DFT results

compound & symmetry & functional & remark & formation enthalpy [eV per atom] & experimental value \\
\hline
HfTiSi & P4/nmm & MACE-MPA-0 (machine-learned potential) & - & -0.76 & - \\
B2 rhodium aluminide & - & DFT-LDA & - & -1.12 & formation enthalpy = -212.7 kJ/mol, or -1.102 eV/atom (powder, direct synthesis calorimetry) \\
trigonal La4 O9 Y2 & P3m1, trigonal & rev-vdW-DF2 & doubtful: it includes the strain energy of another functional's geometry & -3.68 & - \\
tetragonal Mg2 Zn1 Zr2 & I4/mmm, tetragonal & r2SCAN+rVV10 & doubtful: it includes the strain energy of another functional's geometry & -0.11 & - \\
cubic Sb1 Zr3 & Pm-3m, cubic & HSE & doubtful: it includes the strain energy of another functional's geometry & -0.47 & - \\
trigonal S1 Se3 Sn3 Te2 & P3m1, trigonal & BEEF-vdW & - & -0.23 & - \\
tetragonal Ca6 Cd3 Ga1 In1 Mg1 & I4mm, tetragonal & PBEsol+D3(BJ) & doubtful: it includes the strain energy of another functional's geometry & -0.35 & - \\
hexagonal Si1 Ti1 Zr1 & P-62m, hexagonal & GGA-PBEsol & - & -0.86 & - \\
TiVMoPt & F-43m & MACE-MPA-0 (machine-learned potential) & - & -0.46 & - \\
tetragonal O1 Zr2 & P4$_2$/mnm, tetragonal & SevenNet-l3i5 (machine-learned potential) & - & -1.77 & - \\
orthorhombic Al2 S2 Se2 Sr1 & Cccm, orthorhombic & r2SCAN+rVV10 & doubtful: it includes the strain energy of another functional's geometry & -1.60 & - \\
TiCu2Zn & Fm-3m & revTPSS & - & -0.18 & - \\